Computed values

formula; space group; case; theory; remark; result; measured
Zr6MnIn2; P-62m; neutral Mn on the In site, simulation box of 27 atoms; r²SCAN; -; mean density of states in a window of roughly ±0.4 eV centred on EF 1.126 states/eV per atom; -
Sc2TiB6; P-31m; -; HSE; -; mean density of states in a window of roughly ±0.4 eV centred on EF 0.215 states/eV per atom; -
ScNbCo2 (110); P4/mmm; film thickness 6.4 Å; LDA; -; "mean density of states in a window of roughly ±0.2 eV centred on EF 0.829 states/eV per atom; spin polarization near EF -5.45 %; largest on-site spin moment 0.245 μ_B"; -
orthorhombic-II HfO2; -; As substituting for O (3-fold site), substituted fraction x = 1/16; HSE; -; "theoretical maximum bandgap in the neighbourhood of the Fermi energy 1.473 eV; theoretical HOMO-LUMO energy gap ΔEHL 1.473 eV; total spin moment per cell 1 μ_B; largest on-site spin moment 0.399 μ_B"; undoped HfO2 (phase not stated): band gap = 6.0 eV
InAlO3; -; (100)-oriented film, thickness: approx. 10 Å, indexing: ordered cell, substitution: Se for outermost O; r²SCAN; -; E_vac − E_CBM 4.54 eV; -
ThNAt; P4/nmm; neutral H interstitial, 24-atom cell; r2SCAN+rVV10; -; "total spin moment per cell 1 μ_B; largest on-site spin moment 0.270 μ_B"; -
antifluorite Mg2Si (311); -; film thickness 22.9 Å; N12; -; WF 3.48 eV; -
Ta3WIr4; Pmmm; Au substituting for Ir (next to 4 Ir, 6 Ta and 2 W), substituted fraction x = 1/16; HSE; -; ΔE_sub 1.42 eV; -
Ga3P2As; Pmn21; neutral vacancy on the Ga sublattice (next to 1 As and 3 P), relative to the pure elements, supercell of 24 atoms; GGA-PBEsol; -; formation energy 3.87 eV; -
ZrV4Ru5; P4/mmm; (110) surface, 8.4 Å film; optB88-vdW; -; WF 4.31 eV; -
AuSnSbTe3; P21/m; Br substituting for Te (next to 3 Au, 1 Sb and 2 Sn), substituted fraction x = 1/12; HSE; -; "theoretical maximum bandgap in the neighbourhood of the Fermi energy 0.580 eV; theoretical HOMO-LUMO energy gap ΔEHL 0.000 eV"; -
CdZn5S5Se; Cm; neutral Zn vacancy (site 4 of 5), 36-atom cell; WC; -; "theoretical maximum bandgap in the neighbourhood of the Fermi energy 1.666 eV; theoretical HOMO-LUMO energy gap ΔEHL 0.000 eV"; -
MgFeAlO4; Imma; -; WC; -; largest on-site spin moment 3.853 μ_B; -
Y2GeO5; C2/c; -; DD-r2SCANH; -; "theoretical maximum bandgap in the neighbourhood of the Fermi energy 7.247 eV; theoretical HOMO-LUMO energy gap ΔEHL 7.247 eV"; -
Rb4SSe; P4/mmm; -; HSE; -; mean atomic volume 41.5 Å³/atom; -
Cs2IrOCl5 (001); Cmcm; film thickness 4.3 Å; HSE; -; E_surf 0.08 J m⁻²; -
Ti3GaC; P4/mbm; (100) surface, 11.6 Å film; mBEEF; -; mean density of states in a window of roughly ±0.2 eV centred on EF 0.807 states/eV per atom; -
PtGeS2Se; C2/m; P substituting for S (2-fold site), 12.5% P doping; HSE; doubtful; theoretical maximum bandgap in the neighbourhood of the Fermi energy 0.950 eV; -
BaSi2; P4332; -; r²SCAN; -; enthalpy of formation -0.44 eV atom⁻¹; BaSi2 (Pnma): formation enthalpy = -140 kJ/mol (powder, Knudsen effusion vapour pressures)
WSTe; Pm; isolated sheet, number of layers: 2; mTASK; doubtful; hole eff. mass (directional harmonic avg.) 1.368 mₑ; -
MoRu6; C2/m; (001) surface, 11.9 Å film; GGA-PBEsol; -; mean density of states in a window of roughly ±0.2 eV centred on EF 1.163 states/eV per atom; -
YMn2B2; I4/mmm; -; rVV10; doubtful: it includes the strain energy of another functional's geometry; enthalpy of formation -0.32 eV atom⁻¹; -
NbW6Mo5; Immm; (001) surface, 20.1 Å film; r²SCAN; -; E_surf 3.32 J m⁻²; -
Cs2MoBr6; Fm-3m; -; LDA+SOC; -; "mean density of states in a window of roughly ±0.4 eV centred on EF 0.438 states/eV per atom; largest on-site spin moment 1.623 μ_B; magnitude of the largest atomic orbital magnetic moment 0.190 μ_B"; -